Computed values

rhombohedral Bi<sub>2</sub>RuFeO<sub>6</sub> [R3, no. 146], +3% biaxial strain in the (0001) plane, other dimensions held
functional: DFT-PBEsol
remark: doubtful
DOS at the Fermi level: 0.669 states/eV per atom
degree of spin polarisation around E<sub>F</sub>: 31.06 %

cubic NiS (nickel(II) sulfide) [Fm-3m, no. 225], +0.5% biaxial strain in the (001) plane
functional: BLYP
DOS at the Fermi level: 0.789 states/eV per atom
mean Fermi velocity ⟨v<sub>F</sub>⟩: 6.111 10⁵ m/s
strain energy: 0.410 meV atom⁻¹
avg. in-plane stress (+ = tension): 1.051 GPa

monoclinic PtCu<sub>5</sub> [C2/m, no. 12]
functional: DFT-PBEsol
DOS at the Fermi level: 0.351 states/eV per atom

Mn3Pt [P63/mmc], +1.5% uniaxial strain along [1-100]
functional: DFT (LDA)
remark: doubtful
DOS at the Fermi level: 0.490 states/eV per atom

hexagonal InS (indium monosulfide) [P6<sub>3</sub>/mmc, no. 194], started as wurtzite
functional: r2SCAN+rVV10
DOS at the Fermi level: 0.506 states/eV per atom
mean Fermi velocity ⟨v<sub>F</sub>⟩: 5.692 10⁵ m/s
energy per atom referenced to the P63/mmc structure: 270.9 meV atom⁻¹

CdGeS2 [I4/mcm], +2.4% biaxial strain in the (001) plane
functional: revTPSS
DOS at the Fermi level: 0.357 states/eV per atom

HgSiS<sub>3</sub>, sheet
functional: DFT-PBE
DOS at the Fermi level: 0.353 states/eV per atom

tetragonal Sr<sub>2</sub>ZrRuO<sub>6</sub> [P4/mmm, no. 123], started as P4mm
functional: DFT-r2SCAN
DOS at the Fermi level: 0.243 states/eV per atom
degree of spin polarisation around E<sub>F</sub>: -90.03 %
highest spin moment of any atom: 1.194 μB

tetragonal Y<sub>2</sub>MnCoPb<sub>2</sub> [P-4m2, no. 115]
functional: WC
DOS at the Fermi level: 0.722 states/eV per atom
degree of spin polarisation around E<sub>F</sub>: 28.26 %
highest spin moment of any atom: 3.393 μB

NiSi [P63/mmc]
functional: LAK
DOS at the Fermi level: 0.394 states/eV per atom
mean Fermi velocity ⟨v<sub>F</sub>⟩: 8.153 10⁵ m/s

trigonal YAl<sub>2</sub>Si<sub>2</sub> [P-3m1, no. 164], at 8 GPa
functional: optB88-vdW
DOS at the Fermi level: 0.316 states/eV per atom

orthorhombic HfMoN [Pmn2<sub>1</sub>, no. 31], on the lattice of HfTiN
functional: DFT-r2SCAN
DOS at the Fermi level: 0.519 states/eV per atom

rhombohedral NbSeTe [R3m, no. 160], on the lattice of MoSeTe
functional: PBE+D3(BJ)
DOS at the Fermi level: 1.192 states/eV per atom
mean Fermi velocity ⟨v<sub>F</sub>⟩: 2.322 10⁵ m/s

cubic MnTe (manganese telluride) [Fm-3m, no. 225], +1.5% biaxial strain in the (111) plane, other dimensions held
functional: DFT-r2SCAN
remark: not the ground state
DOS at the Fermi level: 0.350 states/eV per atom
mean Fermi velocity ⟨v<sub>F</sub>⟩: 6.078 10⁵ m/s
degree of spin polarisation around E<sub>F</sub>: 21.46 %
highest spin moment of any atom: 4.434 μB
lab value: unstrained MnTe (P63/mmc): ordered moment 4.35 μB (single crystal, for Mn, single-crystal neutron diffraction at 90 K)

Si5Ge2CSn2 [Imm2]
functional: DFT-PBEsol
DOS at the Fermi level: 0.127 states/eV per atom

Sn [Pm-3m], at 0.5 GPa
functional: WC
DOS at the Fermi level: 0.570 states/eV per atom
G<sub>H</sub>: 13.94 GPa
modulus of elasticity (Hill average): 38.68 GPa
elastic constant C<sub>11</sub>: 132.9 GPa
elastic constant C<sub>12</sub>: 19.37 GPa
elastic constant C<sub>44</sub>: 2.33 GPa
lab value: Sn (I41/amd) at ambient pressure: shear modulus 18 GPa; Sn (tetragonal (white tin), I41/amd) at ambient pressure: Young's modulus 53 GPa

rhombohedral YHfC<sub>2</sub> [R-3m, no. 166]
functional: DFT-PBEsol
DOS at the Fermi level: 0.476 states/eV per atom
mean Fermi velocity ⟨v<sub>F</sub>⟩: 6.015 10⁵ m/s
G<sub>H</sub>: 116.1 GPa
modulus of elasticity (Hill average): 287.4 GPa
elastic constant C<sub>11</sub>: 325.7 GPa
elastic constant C<sub>12</sub>: 102.3 GPa

cubic Te (tellurium) [Pm-3m, no. 221]
functional: r2SCAN+D3(BJ)
DOS at the Fermi level: 0.546 states/eV per atom
mean Fermi velocity ⟨v<sub>F</sub>⟩: 16.12 10⁵ m/s

hexagonal MoReS<sub>2</sub>Se<sub>2</sub> [P-6m2, no. 187], at 6 GPa
functional: r2SCAN+rVV10
remark: doubtful: the cells may be in different spin or electronic states, so their differences needn't come from the stated change
DOS at the Fermi level: 0.740 states/eV per atom

hexagonal NiAg [P-6m2, no. 187]
functional: DFT-r2SCAN
DOS at the Fermi level: 0.842 states/eV per atom
mean Fermi velocity ⟨v<sub>F</sub>⟩: 3.472 10⁵ m/s

Pb2GeSn [P3m1], at 4 GPa
functional: DFT-PBE
remark: doubtful
DOS at the Fermi level: 0.228 states/eV per atom
mean Fermi velocity ⟨v<sub>F</sub>⟩: 4.722 10⁵ m/s

NiCu [Cmmm]
functional: DFT-PBE
DOS at the Fermi level: 0.788 states/eV per atom
mean Fermi velocity ⟨v<sub>F</sub>⟩: 3.561 10⁵ m/s

tetragonal NbZrCN [P4/mmm, no. 123]
functional: DFT-r2SCAN
DOS at the Fermi level: 0.340 states/eV per atom
mean Fermi velocity ⟨v<sub>F</sub>⟩: 8.162 10⁵ m/s

cubic VN (vanadium nitride) [Fm-3m, no. 225]
functional: DFT-r2SCAN
DOS at the Fermi level: 0.869 states/eV per atom
mean Fermi velocity ⟨v<sub>F</sub>⟩: 4.449 10⁵ m/s
G<sub>H</sub>: 176.2 GPa
modulus of elasticity (Hill average): 450.3 GPa
elastic constant C<sub>11</sub>: 660.5 GPa
elastic constant C<sub>12</sub>: 177.3 GPa
lab value: shear modulus 159 GPa (isotropic average), Young's modulus 380 GPa (cubic, 298 K); VN (Fm-3m): C11 533 GPa (film, line-focus acoustic microscopy), C12 135 GPa (film, line-focus acoustic microscopy)

CuW3 [Fm-3m]
functional: DFT-PBEsol
DOS at the Fermi level: 1.144 states/eV per atom

TiSnS2Se2, sheet
functional: DFT-PBEsol
DOS at the Fermi level: 0.189 states/eV per atom

cubic CuZnH<sub>3</sub> [Pm-3m, no. 221], at 3 GPa
functional: DFT-PBE
DOS at the Fermi level: 0.220 states/eV per atom

cubic SiIn [Fm-3m, no. 225]
functional: DFT-PBE
DOS at the Fermi level: 0.516 states/eV per atom
mean Fermi velocity ⟨v<sub>F</sub>⟩: 12.00 10⁵ m/s

CoSn [P63/mmc]
functional: DFT-r2SCAN
DOS at the Fermi level: 0.390 states/eV per atom
mean Fermi velocity ⟨v<sub>F</sub>⟩: 7.230 10⁵ m/s
degree of spin polarisation around E<sub>F</sub>: 3.45 %
highest spin moment of any atom: 1.209 μB

trigonal MnWSb<sub>2</sub> [P-3m1, no. 164]
functional: DFT-PBE
DOS at the Fermi level: 1.367 states/eV per atom
highest spin moment of any atom: 3.141 μB

orthorhombic HfTiN<sub>2</sub> [Pmmn, no. 59]
functional: DFT-r2SCAN
DOS at the Fermi level: 0.283 states/eV per atom

trigonal Bi<sub>2</sub>SbSe<sub>3</sub> [P-3m1, no. 164], on the lattice of Bi2SbTe3
functional: DFT-PBE
remark: doubtful
DOS at the Fermi level: 0.577 states/eV per atom